{"formula": "BaAg2SnS4", "sg": "I222", "xc": "r2SCAN", "a-axis length [angstrom]": 6.858, "c-axis lattice parameter [angstrom]": 8.202, "expt.": "a = 6.885, b = 7.122, c = 8.136 Å (single crystal, single-crystal X-ray diffraction, on the paper's own axes)"}